- Cs2NaYCl6 [Fm-3m]: LAK average volume per atom 30.5 Å³ per atom [experiment: volume = 30.97 Å³/atom (diffraction)]
- 1T'-TaTe2 [C2/m], (001) plane strained biaxially by -1%: rev-vdW-DF2 average volume per atom 26.0 Å³ per atom [experiment: unstrained TaTe2 (C2/m): volume = 26.32 Å³/atom (diffraction)]